Computed values

We ran DFT (PBEsol) on RbCsPb2As2 (C2/m) (remark: doubtful: it relaxed to a cell whose proportions differ from the given one's by over 8%) and found that its volume is 35.3 Å³ per atom.

We ran HSE06+D3(BJ) on SiP (silicon monophosphide) (P-3m1) (+1% biaxial strain in the (0001) plane) and found that its calculated band gap is 0.98 eV. Experiment gives unstrained SiP (Cmc21) a band gap of 1.71 eV.

When InAl2P2As (I-4m2) is calculated with DFT (LDA) (remark: doubtful), the mean electron effective mass is 0.33 electron masses.

We ran rVV10 on SrPb2O2Br2 (C2/m) and found that its mean electron effective mass is 0.48 electron masses.

When YIr2Sn (I4/mmm) is calculated with hybrid DFT (HSE06) (remark: without LO-TO splitting), the highest zone-center phonon frequency is 232 cm⁻¹.

We ran r²SCAN+D3(BJ) on InGaBP3 (P3m1) (-1% uniaxial strain along [0001]) and found that its volume is 18.9 Å³ per atom.

We ran hybrid DFT (HSE06) on Ge4SSeTe2 (R-3m) (at 1.5 GPa) and found that its calculated smallest direct gap is 0.414 eV.

When MgH2 (magnesium dihydride) (Pnma) is calculated with PET-OMAD-S (machine-learned potential), the volume is 8.1 Å³ per atom. In the lab, MgH2 (P42/mnm) shows a volume of 10.27 Å³/atom (diffraction).